Calculated properties

1. the aqueous cleavage of the Si-N bond of Si(OH)3-NHBH2 (a cluster model of SiBN) by F⁻, 3 further explicit waters, etchant at 1 mol/L, associative path: LC-ωPBE-D3(BJ)/SMD//B3LYP-D4 (remark: this method missed its lab check; the change with temperature is unreliable; ωB97M-V's Si-N barriers are far below those from measured etch rates) lg(k/s⁻¹) per bond from Eyring theory at 80 °C and c(etchant) = 1 mol/L -5.3
2. amorphous SiO2 with 4.1 OH per nm², MoOF4 adsorbed on a full inhibitor layer of acetic acid (bound by AcOH + OH* → C2H3O2* + H2O; 3.4 per nm²), 1.45 nm² cell: ωB97M-V//r²SCAN+rVV10 (remark: not checked against measurements; one patch of a glass that a learned potential made; the slab has a lower form) non-dissociative adsorption energy (negative if bound) -1.10 eV
3. a-InGaO (In:Ga = 1:1), O atom (neighbours Ga at 1.82 Å (which has 4 O), In at 2.08 Å (5 O), In at 2.15 Å (6 O)), quenched, defect-free, sample ID 1, 1 eV broadening applied, energy calibrant: measured ZnO peak: r²SCAN with a full core hole (remark: not checked against measurements; a learned potential made the glass) O K-edge absorption intensity at the top of peak 1 of 4 (as a cross section) 1.04 Mb, absolute height of the 2nd of 4 peaks in the oxygen K-edge absorption spectrum 0.84 Mb, O K-edge XANES intensity at the top of peak 3 of 4 (as a cross section) 0.53 Mb, σ_peak (O K-edge, peak 4 of 4) 0.42 Mb
4. Heusler AlAu2Sc: DFT-PBEsol a-axis lattice constant 6.509 angstrom; vs lab value: a = 6.526 Å (polycrystal, powder X-ray diffraction)
5. Al-Sc compound Al3Sc (space group Pm-3m, #221), freestanding 3.07-nm-thick (111)-oriented thin film, 13 atomic layers thick, [1-21] transport direction, T = 300 K: RPBE on rescaled r²SCAN geometries (remark: not checked against measurements) ballistic conductance per unit width for a Fermi level shift of -0.2 eV 17.5 G₀/nm, ballistic conductance per unit width for a Fermi level shift of -0.1 eV 15.5 G₀/nm, ballistic conductance per unit width for a Fermi level shift of +0.1 eV 14.8 G₀/nm, ballistic conductance per unit width for a Fermi level shift of +0.2 eV 14.8 G₀/nm
6. vacancy-compensated Ba-doped HfO2 (monoclinic, P21/c) with 3.12% Ba on cation sites and 1.56% vacancies on O sites, epitaxial constraint: polar phase (001), biaxial strain -1%, orientation of lowest energy for this phase, 1 SQS, Hf31BaO63: HSE06 on r²SCAN+rVV10 geometries (remark: not checked against measurements) HOMO energy relative to the polar Pca2_1 film, anion-aligned -0.05 eV, CBM position referenced to the CBM of the polar Pca21 film, using anion alignment 0.04 eV
7. reaction 2 Ir(CH2CHCH2)(CO)3(g) + 9 AlH(CH3)2(g) → Ir2Al9(s) + 12 C2H2(g) + 6 CO(g) + 49/2 H2(g): ωB97M-V with measured sublimation enthalpies and rev-vdW-DF2's formation energy of the solid (remark: this method missed its lab check) ΔH_rxn(298 K) 25.79 eV
8. amorphous Si3N4 slab terminated by NH2 (4.3 nm⁻²) and NH (4.3 nm⁻²), surface N atom (bonded to 2 H and Si, and to W of the adsorbate; level with the adsorbate-free surface's top heavy atom) beside intact adsorbed WF6, adsorption density 0.86 nm⁻²: HSE06 ΔSCF on r²SCAN+rVV10 geometries (remark: its lab check passed, but had no case like this; one small patch, and a learned potential made the glass; the surface is metastable, as it has a lower form; partly dissociated, with a bond stretched by over 18%) N 1s binding energy (referenced to the vacuum level of the adsorbate-free surface, calibrated to one measured line) 403.70 eV, N 1s core-level shift with respect to the substrate line 2.63 eV
9. wurtzite AlN with 33.3% Gd on the cation sublattice, (0001) thin film under -3% biaxial strain, one quasirandom Al32Gd16N48 supercell, monodomain state: DFT (LDA) (remark: the same calculation in r2SCAN+rVV10 missed its lab check) d33,f (clamped film, out-of-plane) 3.97 pm/V
10. CH3Br(ads) on hex. MoSi2(10-11) (Si-term.): r²SCAN+rVV10//rev-vdW-DF2 (remark: the same calculation in rev-vdW-DF2 missed its lab check on binding energies) ΔG of adsorption at 200 °C and a pressure of 10 Pa, harmonic adsorbate model 0.63 eV, ΔG of adsorption at 300 °C and a pressure of 10 Pa, harmonic adsorbate model 0.83 eV, ΔG of adsorption at 400 °C and a pressure of 10 Pa, harmonic adsorbate model 1.03 eV
11. amorphous HfO2 with 6.7 F per nm², aniline adsorbed, 1.19 nm² cell: transition-state theory on rev-vdW-DF2//r²SCAN+rVV10 (remark: not checked against measurements; includes a rearrangement of the surface; one patch of a glass that a learned potential made; the slab has a lower form) Arrhenius activation energy of molecular desorption at 250 °C 1.22 eV, 150 °C rate constant for desorption as the intact molecule, as log10(k/s⁻¹) 3.0, 250 °C rate constant for desorption as the intact molecule, as log10(k/s⁻¹) 5.8, 350 °C rate constant for desorption as the intact molecule, as log10(k/s⁻¹) 7.6, 450 °C rate constant for desorption as the intact molecule, as log10(k/s⁻¹) 9.0
12. the gas-phase dissociative electron attachment e⁻ + ScF3 → ScF2 + F⁻: B2GP-PLYP-D3(BJ)//ωB97X-D3(BJ) (remark: not checked against measurements) thermodynamic threshold (T = 0 K) 3.44 eV
13. amorphous multicomponent oxide with In, Ga and Zn cations in a mole ratio of 3:2:1, Zn atom (bonded to 4 O; 2.67 Å from the defect) at interstitial H (charge -1; as H on metal; nearest metals In at 1.9 Å, In at 1.9 Å, Zn at 2.7 Å, In at 3.2 Å and In at 3.3 Å): DFT (r2SCAN) (remark: such values missed their lab check; a learned potential made the glass; usually not the lowest form at this charge) QCC C_Q for Zn-67 21.8 MHz, asymmetry parameter of the nuclear quadrupole interaction 0.37
14. bare (010) surface of NiSi (space group Pnma, b < a and b < c), surface Ni atom (bonded to 4 Si, and to Cl of the adsorbate; 0.3 Å above the adsorbate-free surface's top heavy atom) beside intact adsorbed HfCl4, adsorption density 0.89 nm⁻²: r²SCAN ΔSCF on r²SCAN+rVV10 geometries (remark: its lab check passed, but had no case like this; the thin slab distorts; the surface is metastable, as it has a lower form; its calibration, in a metal, may not carry over) Fermi-referenced Ni 2p3/2 XPS binding energy calibrated to a single measured peak 852.90 eV
15. dissociation of adsorbed AlCl4 into AlCl3* and Cl* on Al-terminated Al3Ti(110): harmonic transition-state theory on rev-vdW-DF2 (remark: this method missed its lab check on barriers) log10 k_fwd (s⁻¹) at 200 °C 12.2, log10 k_fwd (s⁻¹) at 300 °C 12.2, log10 k_fwd (s⁻¹) at 400 °C 12.2, log10 k_b (s⁻¹ per site, unit coverages) at 300 °C 8.9
16. zincblende AsGa, oxygen interstitial (O_i), charge -2, atom: As with 4 Ga at 2.42 to 2.45 Å and 1 O at 2.97 Å, 3.0 Å from the defect: r²SCAN ΔSCF (remark: such values missed their lab check; one k-point can split like atoms by about 0.3 eV) As 3d core-level shift relative to the perfect crystal -0.69 eV, initial-state contribution to the As 3d core-level shift relative to the perfect crystal -0.70 eV, screening contribution to the As 3d binding-energy shift with respect to the pristine crystal 0.01 eV
17. Sn-doped antipolar orthorhombic Pbca Hf0.5Zr0.5O2 with 18.8% of the cation sites occupied by Sn, stress-free, Hf13Zr13Sn6O64 SQS supercell, one configuration: r²SCAN+rVV10 (remark: not checked against measurements) energy difference from the polar Pca2_1 phase, E − E(Pca2_1) -10.6 meV per formula unit
18. cubic diamond (C), chlorine interstitial (Cl_i), +1 charge state, excluding phonon scattering by free carriers: r²SCAN + T-matrix and Boltzmann transport (remark: this method missed its lab check on dopants that give free carriers; rough, as it's largely extrapolated to long waves) 300 K lattice thermal conductivity at a defect density of 1E21 cm-3 140 W m-1 K-1
19. polar-face SiO2/4H-SiC interface model 4, C atom (bonded to 3 Si at 1.79 to 1.80 Å; 2.0 Å from the defect's centre; 3.1 Å into the 4H-SiC from the interface at the C face (000-1) of 4H-SiC) at a Si vacancy (charge -2; spin moment 2 μB; 3.9 Å into the 4H-SiC from the interface at the C face (000-1) of 4H-SiC) in a stack: PBEsol ΔSCF on HSE06 geometries (remark: atoms' shifts narrowly missed their lab check; one small model of the interface; the mean of any spin-split line) C 1s binding energy minus its average over interior sites of the 4H-SiC without the defect -2.26 eV
20. Ga2O3 (amorphous), O atom (bonded to 3 Ga; 2.78 Å from the defect) at an O vacancy holding one H (charge +1; as H on metal; the missing O was bonded to 3 Ga; nearest metals Ga at 1.7 Å, Ga at 2.5 Å, Ga at 2.6 Å, Ga at 3.6 Å and Ga at 3.6 Å): LAK on r²SCAN geometries (remark: such values missed their lab check; a learned potential made the glass; includes a lasting rearrangement of the glass; the sign means little, as η is near 1) ¹⁷O quadrupolar coupling constant C_Q -5.26 MHz
21. Cu (space group Fm-3m, #225), (111) cleavage through a layer of substitutional S on Cu sites, Γ_S = 4.52 nm⁻² (1 per 4 primitive 2D cells), cell charge q = 0, cleaved between atomic planes spaced by 2.06 Å: RPBE on rescaled r²SCAN geometries (remark: the same calculation in r2SCAN missed its lab check) change in relaxed work of separation per S atom (bulk-to-surface segregation energy, negative if embrittling) -1.21 eV, change in relaxed work of separation ΔW_sep/W_sep,0 relative to the pure crystal -37.4 %
22. β-ZrF4(100), ligand transfer F* + Si(CH3)4 → CH3* + SiF(CH3)3, which hands CH3 to a top Zr atom (originally bonded to 6 F), 1.54 nm² cell: r²SCAN+rVV10 (remark: this method missed its lab check on barriers; a lower path may exist) barrier height measured from the adsorbed state 1.51 eV, E_TS relative to the separated reactants 0.97 eV, transition-state energy relative to the adsorbed products 1.25 eV, effective activation energy E_a,eff (largest uphill climb from any state to a later one, desorption included) 1.51 eV
23. amorphous multicomponent oxide with In, Ga and Zn cations in a mole ratio of 3:1:2, In atom (neighbours O at 2.10, 2.20, 2.23, 2.24 and 2.25 Å; H at 1.96 Å; nearest metal Zn at 3.08 Å; 1.96 Å from the defect) at an O vacancy holding one H (charge -1; as H on metal; the missing O was bonded to 3 In; nearest metals In at 1.5 Å, In at 2.2 Å, Ga at 2.5 Å, In at 2.7 Å and In at 3.5 Å): HSE06 ΔSCF on r²SCAN geometries (remark: not checked against measurements; a learned potential made the glass; it may ionize in a larger cell; metals trap two of the electrons, and in HSE06 such forms are almost never as stable as charge +1; includes a lasting rearrangement of the glass; without the cell's charged background, about 0.2 eV higher per unit of positive charge) In 3d core-level shift (CLS) from the mean In binding energy in the pristine film -0.11 eV
24. gas-phase reaction Lu(NEt2)3 → Lu(NEt2)2 + NEt2: a collision-limit estimate on r²SCAN-D4//PBE0-D3(BJ) (remark: not checked against measurements) log10(k∞,max/s⁻¹) at 200 °C -16.6, log10(k∞,max/s⁻¹) at 300 °C -10.1, log10(k∞,max/s⁻¹) at 400 °C -5.5